compound, symmetry, case, theory, remark, result, observed
strontium tin sulfide SrSn₃S₄, #166, -, DFT (PBEsol), -, bulk modulus 59 GPa, -
MgTe, F-43m, -, DFT (PBEsol), -, bulk modulus 36 GPa, -
Mn-In-Ga compound Mn₂InGa, #123, -, HSE06 hybrid DFT, doubtful, cell volume per atom 18.3 Å3/atom, -
Mg-Ta-Ir compound MgTaIr₂, #225, -, SG4, -, density of states N(E) averaged over approximately E_F ± 0.2 eV 0.924 states/eV per atom; ⟨v_F⟩ 3.128 10⁵ m/s, -
scandium indium nitride ScInN₂, #156, "ε_[1-100] = -1.5%, uniaxial", r2SCAN meta-GGA, -, cell volume per atom 15.0 Å3/atom, -
GaAl₄P₃As₂, #160, -, r2SCAN meta-GGA, -, cell volume per atom 21.4 Å3/atom, -
Mg-Y-Au-Cd compound MgYAu₂Cd₂, #164, +0.5% isotropic strain within the (0001) plane, DFT (PBEsol), without LO-TO splitting, highest phonon wavenumber at q = 0 (without LO–TO splitting) 240 cm-1, -
Hf6Nb2WIn3, Cmmm, -, DFT (PBEsol), -, density of states N(E) averaged over approximately E_F ± 0.4 eV 0.808 states/eV per atom; Voigt–Reuss–Hill shear modulus 57.86 GPa; polycrystalline Young's modulus (Hill) 150.4 GPa; VRH Poisson's ratio 0.299; longitudinal acoustic velocity (polycrystalline average) 4.047 km s⁻¹; S-wave velocity of the polycrystalline material 2.165 km s⁻¹, -
Ba-Zn-Ga-Al compound BaZnGa₂Al, #119, "+2% strain along [001], no Poisson relaxation", r2SCAN+SOC, -, density of states N(E) averaged over approximately E_F ± 0.2 eV 0.316 states/eV per atom; strain energy per atom 2.475 meV per atom; uniaxial normal stress (compression negative) 1.697 GPa, -
zirconium vanadium selenide ZrVSe₄, #12, -, r2SCAN-L, -, total magnetic moment per atom 0.18 μ_B/atom, -
YC₂ (yttrium dicarbide), #12, -, N12, -, calculated band gap 0.00 eV, "YC2 (I4/mmm): band gap = 0 eV (a metal, no gap)"
Sn₃SiGe₄, #38, -, AM05, -, heat of formation 0.09 eV per atom, -
W3MoRu2, Cmmm, -, r2SCAN+SOC, -, heat of formation 0.20 eV per atom, -
SrCaAuSb, F-43m, "+1.5% uniaxial strain along [100], other dimensions held", HSE06 hybrid DFT, -, calculated minimum direct band gap 0.660 eV; strain energy per atom 1.419 meV per atom; uniaxial normal stress (compression negative) 1.039 GPa, -
tetradymite-type Bi₂Te₂Se, -, "ε_[1-100] = +3%, uniaxial", DFT-LDA, -, cell volume per atom 31.5 Å3/atom, -
rhombohedral potassium niobium oxide, #160, under +3% shear between [11-20] and [1-100], DFT (PBEsol), -, strain energy per atom 2.568 meV per atom; stress in shear 2.141 GPa, -
In₄Ga₂As₃Sb₃, #156, -, r2SCAN+SOC, -, calculated band gap 0.00 eV, -
Cu6AsN, Fm-3m, -, HSE06 hybrid DFT, doubtful: the cell and its end members may not have kept one structure, excess enthalpy over a mechanical mixture of Pm-3m Cu₃N and Pm-3m Cu₃As 19.10 meV per atom, -
barium indium oxide BaInO₃, #221, -, r2SCAN meta-GGA, -, length of lattice vector a 4.219 Å; density 6.639 g/cm^3; mean NN distance 2.284 Å; Ba–neighbour distance averaged over the 12 closest atoms 2.983 Å, -
scandium indium aluminum nitride ScInAl₂N₄, #10, -, DFT (PBEsol), without LO-TO splitting, highest phonon wavenumber at q = 0 (without LO–TO splitting) 661 cm-1, -
CdP₂ (cadmium diphosphide), #33, "-1.5% strain along [010], no Poisson relaxation", DFT (PBEsol), -, calculated minimum direct band gap 1.722 eV, "unstrained CdP2 (P43212): band gap = 2.02 eV (single crystal, 293 K)"
15R-SiC, R3m, -0.8% uniaxial strain along [11-20], SevenNet-l3i5 (machine-learned potential), without LO-TO splitting, highest phonon wavenumber at q = 0 (without LO–TO splitting) 900 cm-1, "unstrained SiC (15R, R3m): highest zone-centre phonon = 965 cm⁻¹ (Raman)"
KC₂O₂, #12, -, TASK, doubtful, directionally averaged hole effective mass (harmonic mean) 6.478 m0, -
clausthalite (lead(II) selenide), -, -1% isotropic strain within the (110) plane, vdW-DF-cx, -, minimum optical phonon frequency ω_min at the Γ point (imaginary modes negative) 56.37 cm-1, -